Calculated properties

Compound	Space group	Case	Functional	Result	observed
TiCrSb<sub>2</sub>	-	(10-10) film, t ≈ 14 Å, outermost Sb atoms replaced with As	DFT (LDA)	density of states within about 0.2 eV of the Fermi level 0.661 states/eV per atom; spin polarisation near the Fermi level 14.67 %; largest spin moment on one atom 2.678 μB	-
ordered HgSe<sub>0.5</sub>Te<sub>0.5</sub> (11-20) surface	R3m	thickness t = 11.2 Å	r2SCAN+rVV10	ionization potential 5.22 eV	-
Fe<sub>3</sub>Ni<sub>2</sub>	Immm	-	DFT (LDA)	density of states within about 0.2 eV of the Fermi level 1.166 states/eV per atom; spin polarisation near the Fermi level -5.27 %; largest spin moment on one atom 2.373 μB	Fe0.6Ni0.4 (alloy, Fm-3m): ordered moment 2.44 μB (polycrystal, for Fe, 298 K, disordered, neutron scattering)
TaMo3S8	P-6m2	As substituting for S (site 1 of 4), 1 in 24	GFN1-xTB (tight binding)	density of states within about 0.4 eV of the Fermi level 0.266 states/eV per atom	-
orthorhombic MgSiN<sub>2</sub> (100) surface	-	thickness t = 8.0 Å	DFT-PBE	ionization potential 4.79 eV	-
beta-Ga2O3	C2/m	(100) surface, 12.1 Å film	PW91	electron affinity 5.19 eV	electron affinity 4 eV (single crystal, (100) face, photoemission spectroscopy)
MoWS<sub>2</sub>Se<sub>2</sub>	P3m1	neutral vacant Mo site (next to 3 S and 3 Se), 36-atom supercell	DFT-PBEsol	net spin moment of the cell 0.004 μB; largest spin moment on one atom 0.002 μB	-
BiSbTe<sub>3</sub>	R3m	sheet, 2-layer slab	vdW-DF-cx	calculated smallest direct gap 0.472 eV	-
Ba6Sr6Pb4SO3	Fmm2	-	DFT-PBE	volume 33.6 Å³/atom	-
γ-GaSe	R3m	sheet, 1 layer	HSE06@PBE	electron affinity 3.34 eV	GaSe (phase not stated): electron affinity 3.35 eV
LaYO3	P21/m	-	DFT-PBE	calculated smallest direct gap 4.150 eV	-
TiHfCN	R3m	neutral vacant C site, 28-atom supercell	DFT-PBEsol	density of states within about 0.4 eV of the Fermi level 0.306 states/eV per atom	-